| Crystal | Space group | System | Method | Remark | Result | measured |
|---|---|---|---|---|---|---|
| rutile SnO2 | P4_2/mnm, tetragonal | - | evGW0@r2SCAN | - | calculated energy gap 3.27 eV | band gap = 3.6 eV (300 K, optical) |
| PtNi2Sn4 intermetallic | R-3m, rhombohedral | - | SevenNet-l3i5 (machine-learned potential) | - | polycrystalline shear modulus in the Voigt-Reuss-Hill approximation 27.44 GPa; E_Hill 75.39 GPa; elastic stiffness coefficient c11 132.6 GPa; elastic stiffness coefficient c12 85.37 GPa; elastic stiffness coefficient c13 79.41 GPa; elastic stiffness coefficient c33 142.9 GPa | - |
| Pd7GeSi6 | P4/mmm, tetragonal | - | DFT-PBEsol | - | theoretical density 8.264 g/cm³; average distance from each atom to its closest neighbor 2.594 Å; unit-cell edge length a 3.001 Å; cell length c 22.01 Å; mean first-shell distance at the Pd site 2.696 Å | - |
| Al4In2PSb5 | P3m1, trigonal | - | DFT-r2SCAN | - | median energy of optical transitions 3.761 eV | - |
| Lu2ScNbO7 (lutetium scandium niobium oxide) | Cm, monoclinic | same cell size and shape as Lu2AlNbO7 | DFT-PBEsol | - | harmonic average of the effective mass of holes over crystal directions 1.901 m₀ | - |
| SnHf2S2Se4 | P3m1, trigonal | - | OFR2 | - | harmonic average of the effective mass of holes over crystal directions 0.285 m₀ | - |
| CaWO3 (calcium tungsten oxide) | P2_1/c, monoclinic | - | DFT-r2SCAN | - | D(E) averaged from about 0.4 eV below to about 0.4 eV above EF 0.255 states/eV per atom | - |
| wolframite-type TaInO4 | - | +1% (001) biaxial strain | PET-OMat-S (machine-learned potential) | - | average volume per atom 12.7 Å³ per atom | unstrained TaInO4 (P2/c): volume = 11.98 Å³/atom (diffraction) |
| CeGaO3 (cerium gallium oxide) | Pm-3m, cubic | - | DFT-HSE06 | doubtful | calculated energy gap 3.58 eV | - |
| CuHg2InS4 (copper mercury indium sulfide) | Pmn2_1, orthorhombic | - | MACE-MPA-0+D3(BJ) (machine-learned potential) | - | lowest zone-center optical phonon frequency (negative if imaginary) 22.86 cm⁻¹ | - |
| GeSi5 | P3m1, trigonal | under uniaxial strain of +2.4% in the [11-20] direction | Tersoff (force field) | - | strain energy per atom 5.186 meV atom⁻¹; uniaxial tensile stress (negative in compression) 3.414 GPa | - |
| half-Heusler NiTiGe | F-43m, cubic | - | HLE16 | doubtful | ε∞ (isotropic average) 28.52; long-wavelength index of refraction (isotropic average) 5.340 | - |
| Ba3Cu2O5 | Immm | - | DFT-r2SCAN | - | enthalpy of formation -2.06 eV per atom | - |
| Ni4Co2AuIn3 intermetallic | Pm, monoclinic | +1.5% biaxial strain in (001), no Poisson relaxation | DFT-HSE06 | - | calculated energy gap 0.00 eV | - |
| Sc4SSe5 | C2/m, monoclinic | - | PET-OMAD-S (machine-learned potential) | - | enthalpy of formation -1.70 eV per atom | - |
| Mn3AuN (manganese gold nitride) | P-4m2, tetragonal | +1.5% (110) biaxial strain | DFT-PBEsol | - | net magnetization 0.00 Bohr magnetons per atom | - |